Formula	Space group	Case	Method	Remark	Result	expt.
AuH4WNS4	I-4	on the lattice of AgH4WNS4	MACE-MPA-0+D3(BJ) (machine-learned potential)	-	softest optical mode frequency at q = 0 (negative if unstable) -139.0 cm⁻¹	-
Ba4SbBiO	I4mm	-	SevenNet-0 (machine-learned potential)	-	elastic stiffness coefficient c$_{44}$ 11.20 GPa; VRH Poisson's ratio 0.328; speed of sound (longitudinal, polycrystalline) 2.907 km/s; transverse wave speed c$_T$ in a polycrystalline solid 1.472 km/s; Θ$_D$ (elastic) 145.8 K	-
YAlSi	#189	-	r²SCAN	-	theoretical density 4.091 g/cm3; nearest-neighbor distance averaged over all atoms 2.693 Å; lattice constant a 7.012 Å; cell parameter along the c axis 4.117 Å; average nearest-neighbor distance at the 11-coordinate Y site 3.075 Å	-
Y$_2$Pt$_6$B	#225	-	vdW-DF2	-	V/N 18.2 Å³/atom	-
SrZn$_2$Ge$_2$	#164	-	PBEsol	-	V/N 22.1 Å³/atom	-
MoP2	C2/m	-	SevenNet-l3i5 (machine-learned potential)	without LO-TO splitting	highest Γ-point phonon frequency 410 cm⁻¹	-
Cs$_2$Te$_5$	#12	constrained to the Rb$_2$Te$_5$ lattice	mTASK	-	calculated E$_g$^dir 1.310 eV	-
CoO	#36	-	HSE12s	doubtful: it relaxed to a cell whose proportions differ from the given one's by over 8%	V/N 12.0 Å³/atom	CoO (Fm-3m): volume = 9.68 Å³/atom (diffraction)
CuAg	#187	-	BEEF-vdW	-	ΔH$_f$ 0.13 eV atom⁻¹	-
Sc$_3$MnPb$_2$	#164	-	TM	-	DOS within ~0.4 eV of E$_F$ 0.916 states/eV per atom; degree of spin polarisation around E$_F$ -43.62 %; maximum local spin moment 3.402 Bohr magnetons	-
ordered Mg$_{0.75}$Zn$_{0.25}$O	#156	ε_[0001] = -1%, uniaxial	r²SCAN	-	V/N 11.8 Å³/atom	-
ZrFe$_4$Co	#160	-	PBEsol	-	ΔH$_f$ -0.15 eV atom⁻¹	-
Sr2AuP	R3m	-	WC	-	ΔH$_f$ -0.81 eV atom⁻¹	-
ordered Ga$_{0.25}$Al$_{0.75}$N	#12	P = 12 GPa	PBEsol	without LO-TO splitting	highest Γ-point phonon frequency 758 cm⁻¹	-
Hf2NbSb	P4/mmm	-	HSE06	-	DOS within ~0.2 eV of E$_F$ 0.486 states/eV per atom; Fermi velocity averaged over the Fermi surface 5.211 10⁵ m/s	-
YTaAs	#139	(001) in-plane biaxial strain of +1.5%	PET-OMAD-S (machine-learned potential)	-	softest optical mode frequency at q = 0 (negative if unstable) 108.1 cm⁻¹	-